DFT results

We ran PET-MAD-S 1.6 (machine-learned potential) on Pb2 S1 Se1 [R-3m] (ε_biax = -1.5% in the (0001) plane) (remark: without LO-TO splitting) and found that its maximum zone-center phonon frequency (no LO-TO splitting) is 191 1/cm.
When H2 Mg4 O5 [P-3m1] (uniaxial ε_[1-100] = +1.5%, ε⊥ = 0) is calculated with HSE06@PBE, the calculated lowest direct bandgap is 6.007 eV.
We ran DFT (PBEsol) on Co9Ag intermetallic [Amm2] and found that its density of electronic states g(E) within roughly 0.2 eV on either side of the Fermi level is 0.827 states/eV per atom, its near-EF spin polarization is -62.02 % and its largest atomic spin magnetic moment is 1.695 μB.
We ran MACE-MPA-0 (machine-learned potential) on Ag2 Ge1 Te3 [Cc] and found that its formation energy per atom is -0.11 eV per atom.
We ran PET-OMAD-S (machine-learned potential) on P2 Re3 S3 [P-62m] and found that its V/N is 14.6 Å³/atom.
We ran DFT-LDA on Ti3CN2 [P-3m1] (+0.5% biaxial strain in the (0001) plane) and found that its density of electronic states g(E) within roughly 0.2 eV on either side of the Fermi level is 0.375 states/eV per atom, its E(ε) − E(0) is 0.794 meV per atom and its average in-plane stress (tensile positive) is 3.095 GPa.
We ran DFT-LDA on As1 In6 P5 [C222] (ε_biax = -0.8% in the (001) plane) and found that its V/N is 25.2 Å³/atom.
When As2 Ga1 In2 P1 [P3m1] is calculated with DFT (PBEsol), the V/N is 25.4 Å³/atom.
When Ag1 As1 S2 [R-3m] is calculated with revPBE+D3, the formation energy per atom is -0.18 eV per atom.
We ran EAM (force field) on Au [Fm-3m] and found that its V/N is 16.8 Å³/atom. Measurements on it find a volume of 16.96 Å³/atom (diffraction).
We ran MACE-MPA-0 (machine-learned potential) on magnesium titanium sulfide (MgTiS3) [P1] and found that its lowest Γ-point phonon frequency excluding acoustic modes (imaginary reported as negative) is 52.88 1/cm.
We ran Tersoff (force field) on SiGe [Pmma] (+1% biaxial strain in the (010) plane) and found that its V/N is 21.6 Å³/atom.